First-principles data

We ran r2SCAN on CrTi₂VC₄ [C2/m, monoclinic] and found that its minimum first-shell distance around Ti is 2.135 Å and its maximum distance from Ti to its first-shell neighbors is 2.137 Å.

When a nanosheet of Sc₂Se₂Te (+3.6% biaxial strain in its plane) is calculated with r2SCAN, the directional harmonic mean hole mass ⟨1/mh*⟩⁻¹ is 0.227 m_e, the strain energy per atom is 22.91 meV atom⁻¹ and the average in-plane stress σ2D (+ tensile, − compressive) is 3.458 N/m.

When ordered Zr₁.₅Ti₁.₅Hg [R32, rhombohedral] (+1% biaxial strain in the (10-10) plane) is calculated with LDA, the near-Fermi-level density of states (DOS, window half-width ≈ 0.2 eV) is 0.732 states/eV per atom, the strain energy per atom is 2.396 meV atom⁻¹ and the average in-plane stress (tensile positive) is 2.167 GPa.

When HfWO₅ [Pmn2₁, orthorhombic] (-1% biaxial strain in the (100) plane) is calculated with PBE, the strain energy per atom is 3.109 meV atom⁻¹ and the average in-plane stress (tensile positive) is -3.219 GPa.

We ran PBE on ordered Na₀.₂₅Li₀.₇₅H [Pmmm, orthorhombic] and found that its lattice parameter a is 2.979 Å, its length of lattice vector b is 4.272 Å, its c lattice constant is 6.052 Å, its mass per unit volume is 1.032 g cm⁻³, its avg. NN distance rNN is 2.053 Å and its minimum first-shell distance around Li is 1.998 Å.

When L10 iron platinum is calculated with MS2, the mean atomic volume is 13.6 Å3/atom. When FePt (P4/mmm) is measured, the volume is 13.70 Å³/atom (diffraction).

When ZrMoN₂ [P3̄m1, trigonal] (+1.5% biaxial strain in the (11-20) plane) is calculated with r2SCAN+D3(BJ), the mean atomic volume is 11.2 Å3/atom.

When LiAgSnSb2 [P-4m2] is calculated with PBE, the mean atomic volume is 28.5 Å3/atom.

When WMo₂ReS₈ [Pmm2, orthorhombic] is calculated with rev-vdW-DF2, the maximum distance from W to its first-shell neighbors is 2.413 Å.

We ran PBE0@PBE on a nanosheet of Sn₂PtSSe₅ (+4.5% biaxial strain in its plane) and found that its calculated energy band gap is 2.49 eV.

When ordered Cs₀.₇₅Rb₁.₂₅O [R3m, rhombohedral] is calculated with PBEsol, the mass per unit volume is 3.805 g cm⁻³, the avg. NN distance rNN is 2.746 Å, the lattice parameter a is 8.292 Å and the c lattice constant is 19.57 Å.

When elemental iron [I4/mmm, tetragonal] is calculated with EAM (force field) (remark: doubtful), the mean atomic volume is 11.9 Å3/atom. Measurements on Fe (Im-3m) find a volume of 11.76 Å³/atom (298 K, diffraction).

When Ge2PbC3 [P3m1] is calculated with PBEsol, the near-Fermi-level density of states (DOS, window half-width ≈ 0.2 eV) is 0.171 states/eV per atom.

When ordered Ta₀.₅Nb₀.₅S₄ [P422, tetragonal] is calculated with MACE-MPA-0 (machine-learned potential) (remark: without LO-TO splitting), the highest-frequency Γ mode without LO–TO splitting is 276 cm-1.

We ran PBE on rock-salt MgSe [Fm-3m] and found that its formation enthalpy is -1.24 eV per atom. In the lab, it shows a formation enthalpy of -272 kJ/mol (NaCl type (B1), 298 K).

When silver indium disulfide [I4̄2d, tetragonal] (on the lattice of AgGaS2) is calculated with r2SCAN, the calculated direct band gap is 0.987 eV. In the lab, unstrained AgInS2 (chalcopyrite, I-42d) shows a band gap of 1.87 eV (300 K).

We ran r2SCAN on VS2 [P-3m1] and found that its near-Fermi-level density of states (DOS, window half-width ≈ 0.2 eV) is 0.676 states/eV per atom and its mean Fermi velocity ⟨vF⟩ is 3.417 10⁵ m/s.

We ran PBE on CuCr2O4 [Fd-3m] and found that its mass per unit volume is 5.249 g cm⁻³, its avg. NN distance rNN is 1.987 Å, its lattice parameter a is 8.368 Å and its average distance from the Cu site to its 4 nearest neighbors is 2.014 Å. When it is measured, a = 8.35 Å (spinel). When CuCr2O4 (tetragonal, I41/amd) is measured, the density is 5.4 g/cm³ (298 K).

We ran r2SCAN+rVV10 on LiTaS₃ [R3c, rhombohedral] and found that its calculated energy band gap is 1.19 eV.

When In2GaAl2P5 [Cm] (-2% biaxial strain in the (010) plane) is calculated with PBE+D3(BJ), the calculated direct band gap is 1.626 eV.

When LiPt [Pm3̄m, cubic] is calculated with PBE (remark: doubtful), the mean Fermi velocity ⟨vF⟩ is 9.624 10⁵ m/s.

When ordered Cd₀.₅Zn₀.₅Te [R3m, rhombohedral] is calculated with PBE, the calculated direct band gap is 0.930 eV.

We ran PBE on Bi4NO4Br [C2/m] (-3% uniaxial strain along [010]) and found that its strain energy per atom is 6.427 meV atom⁻¹ and its uniaxial stress (+ tensile, − compressive) is -3.504 GPa.

We ran PBEsol on Sr₂Ca₂As₂O [Cmm2, orthorhombic] (+2% biaxial strain in the (100) plane) and found that its mean atomic volume is 25.3 Å3/atom.

When FeCo₂Ni₄Au [Pmm2, orthorhombic] is calculated with PBEsol, the formation enthalpy is 0.04 eV per atom.

When wurtzite Si₀.₅Ge₀.₅ [P6₃mc, hexagonal] is calculated with LDA, the C33 is 205.3 GPa, the C44 is 49.00 GPa, the Poisson's ratio (Voigt–Reuss–Hill average) is 0.209, the hardness (Vickers, empirical estimate) is 9.367 GPa, the polycrystalline longitudinal sound velocity is 6.443 km/s and the polycrystalline transverse sound velocity is 3.906 km/s.

We ran PBE on ordered In₀.₇₅Al₀.₂₅P [Amm2, orthorhombic] (+1% uniaxial strain along [010]) and found that its lattice parameter a is 4.129 Å, its length of lattice vector b is 8.344 Å, its c lattice constant is 11.62 Å, its mass per unit volume is 4.108 g cm⁻³, its avg. NN distance rNN is 2.484 Å and its minimum first-shell distance around Al is 2.420 Å.

When CuAu-ordered In₀.₅Ga₀.₅Sb [P4̄m2, tetragonal] is calculated with r2SCAN, the formation enthalpy is -0.22 eV per atom.

When Ta₃VS₁₀ [Pmm2, orthorhombic] is calculated with PBE, the near-Fermi-level density of states (DOS, window half-width ≈ 0.4 eV) is 0.462 states/eV per atom.

We ran PBE on PtPdSn₈ [C222, orthorhombic] (+1% uniaxial strain along [100]) and found that its calculated energy band gap is 0.00 eV.

We ran PBEsol on cubic perovskite europium(II) titanate (at 9 GPa) and found that its maximum local spin moment is 6.485 μ_B.

When NbZr₂O₆ [Immm, orthorhombic] (at 4 GPa) is calculated with PBEsol, the lattice parameter a is 3.546 Å, the length of lattice vector b is 4.983 Å, the c lattice constant is 10.64 Å, the mass per unit volume is 6.564 g cm⁻³, the avg. NN distance rNN is 2.150 Å and the average distance from the Nb site to its 8 nearest neighbors is 2.144 Å.